Simulation summary

scheelite-type KTcO4 (I41/a) was studied in r2SCAN+rVV10, where its total magnetic moment per atom equals 0.0 μ_B/atom. monoclinic TbO(OH) was studied in DFT-r2SCAN (remark: 4f moments left out), where its total magnetic moment per atom equals 0.0 μ_B/atom. WReNi2 (Pmmn) was studied in DFT-r2SCAN, where its total magnetic moment per atom equals 0.0 μ_B/atom. MgCdPt2O6 (R3, #146) was studied in DFT-r2SCAN, where its total magnetic moment per atom equals 0.0 μ_B/atom. Within DFT-PBE, tetragonal Heusler Rh2FeSn is found to have a total magnetic moment per atom of 1.0 μ_B/atom. In experiments on it, the saturation moment per atom is 0.925 μB. Cd3N2 (R-3c) was studied in DFT-r2SCAN, where its total magnetic moment per atom equals 0.0 μ_B/atom. Within r2SCAN+rVV10, SbAsTe2I2 (C2/m, #12) is found to have a total magnetic moment per atom of 0.0 μ_B/atom. Fe3Ir (R-3m, #166) was studied in DFT-r2SCAN, where its total magnetic moment per atom equals 2.4 μ_B/atom. Ca2B6O11 (C2, #5) was studied in DFT-PBE, where its total magnetic moment per atom equals 0.0 μ_B/atom. Y2Mn2Co15 (P63/mmc) was studied in DFT-r2SCAN, where its total magnetic moment per atom equals 1.7 μ_B/atom. Bi4Al3I13 (Pm, #6) was studied in r2SCAN+D4, where its total magnetic moment per atom equals 0.0 μ_B/atom. RaF2 (P4/nmm, #129) was studied in DFT-r2SCAN, where its total magnetic moment per atom equals 0.0 μ_B/atom. Within r2SCAN+U, MgFeMo2O8 (C2/c, #15) is found to have a total magnetic moment per atom of 0.0 μ_B/atom. Be10Al2C5N2 (R3m, #160) was studied in DFT-r2SCAN, where its total magnetic moment per atom equals 0.0 μ_B/atom. Within r2SCAN+rVV10, CsMn4As3 (P4/mmm, #123) is found to have a total magnetic moment per atom of 0.0 μ_B/atom. Li3BO3 (R3m) was studied in DFT-r2SCAN, where its total magnetic moment per atom equals 0.0 μ_B/atom.